DFT results

When Zr$_6$WPt (I4/mmm, #139) (at a pressure of 4.5 GPa) is calculated with optPBE-vdW, the atomic volume is 20 A^3/atom. When LiNaAlGaS$_4$ (I$\bar{4}$, #82) is calculated with PBE0, the B$_0$ is 44 GPa. As measured, unstrained Li2S (Fm-3m) has a highest zone-centre phonon of 373 cm⁻¹ (powder, Raman spectroscopy). When anticotunnite dilithium sulfide ((100) plane strained biaxially by -1%) is calculated with DFT (r2SCAN) (remark: without LO-TO splitting), the highest-frequency Γ mode without LO–TO splitting is 482 cm-1. When HfGa$_5$ (Cmmm, #65) is calculated with DFT (PBEsol), the lowest zone-centre optic mode frequency (negative when imaginary) is 51.61 cm-1. We ran DFT (PBEsol) on Ti$_2$S (P6$_3$/mmc, #194) (cell parameters taken from Hf$_2$S) and found that its lowest zone-centre optic mode frequency (negative when imaginary) is 84.67 cm-1. We ran EAM (force field) on PdPt5Ag2 (Immm) and found that its S-wave velocity of the polycrystalline material is 1.883 km/s and its θ$_D$^el is 256.6 K. We ran r2SCAN+rVV10 on Sc2NiZn (Fm-3m) and found that its density of electronic states g(E) within roughly 0.2 eV on either side of the Fermi level is 0.623 states/eV per atom and its mean Fermi speed is 4.673 10⁵ m/s. We ran DFT (r2SCAN) on BaAuO$_2$ (C2/m, #12) and found that its mean Ba-site bond distance (CN = 6) is 2.730 Å. When TaWS2Se2 (P3m1) is calculated with r2SCAN+D3(BJ), the a is 3.308 Å, the cell parameter along the c axis is 12.65 Å, the crystallographic density D$_x$ is 8.128 g/cm³, the nearest-neighbor distance averaged over all atoms is 2.476 Å, the shortest Se nearest-neighbour distance is 2.538 Å and the maximum distance from Se to its first-shell neighbors is 2.575 Å. When La$_2$Ru$_4$ZnSi$_3$ (P$\bar{4}$m2, #115) is calculated with MS1 (remark: doubtful: it includes the strain energy of another functional's geometry), the ΔH$_f$ is -0.5 eV/atom. When ordered AlP$_{0.5}$As$_{0.5}$ (P$\bar{4}$m2, #115) is calculated with PBEsol on HSE06 bands+SOC (remark: doubtful), the μ$_h$ along c at 300 K is 145.1 cm²/(V s) and the μ$_p$ (∥ stress, 300 K) is 145.1 cm²/(V s). When Cs2Li3I5 (C2/m) is calculated with DFT (PBEsol), the electron effective mass m* is 0.31 mₑ.